BeZn3S2Se2 (Cmm2, #35) by PBEsol+U+SOC -> calculated band gap 2.25 eV
La2CuZnAl6 (P4mm, #99) by r²SCAN (remark: doubtful) -> density of states within about 0.2 eV of the Fermi level 0.225 states/eV per atom
LiCo2Si (Fm-3m, #225) by AM05 -> density of states within about 0.2 eV of the Fermi level 0.608 states/eV per atom, mean Fermi velocity 3.696 10⁵ m/s
TiMo3Si2C6 (P3m1, #156), +1.5% uniaxial strain along [0001] by GGA-PBEsol -> volume 11.9 Å³ per atom
CaZrHf2O7 (C2, #5), +1% biaxial strain in the (001) plane by r²SCAN -> lowest optical phonon at the zone centre (negative if imaginary) 55.39 cm⁻¹
BaLa2Au (P4mm) by PET-MAD-S 1.6 (machine-learned potential) -> elastic constant C44 13.58 GPa, Poisson's ratio (Hill average) 0.297, longitudinal speed of sound in a polycrystal 2.541 km/s, transverse speed of sound in a polycrystal 1.365 km/s, elastic Debye temperature 137.8 K
Ca2Co3Zn (R-3m, #166) by MACE-MPA-0 (machine-learned potential) -> elastic constant C44 30.83 GPa, Poisson's ratio (Hill average) 0.302, longitudinal speed of sound in a polycrystal 4.803 km/s, transverse speed of sound in a polycrystal 2.557 km/s, elastic Debye temperature 333.9 K
Ga3P2As (I-4m2, #119), -3% biaxial strain in the (001) plane by GGA-PBEsol -> energy relative to the unstrained cell 17.40 meV/atom, mean in-plane stress, positive in tension -4.400 GPa
A15 Mo3Al (Pm-3n, #223) by GGA-PBEsol -> density of states within about 0.2 eV of the Fermi level 0.449 states/eV per atom, shear modulus (Hill average) 130.4 GPa, Young's modulus (Hill average) 331.4 GPa, elastic constant C11 461.9 GPa, elastic constant C12 129.8 GPa, elastic constant C44 110.9 GPa
Fe2BiSbO8 (Immm, #71) by LDA+U (remark: not the ground state) -> largest spin moment on one atom 4.283 μB
Fr2NbSeI4Cl (I4mm, #107) by PET-MAD-S 1.6 (machine-learned potential) -> highest zone-centre vibration of the computed cell 347.9 cm⁻¹, energy of mixing from Fr2NbSeCl5 and Fr2NbSeI5 in the I4mm structure 8.893 meV/atom
TiSe2 (Pnma, #62) by GGA-PBEsol -> calculated band gap 0.00 eV; vs measured: TiSe2 (1T, normal state (1x1x1), P-3m1): band gap = 0.08 eV (300 K, ARPES)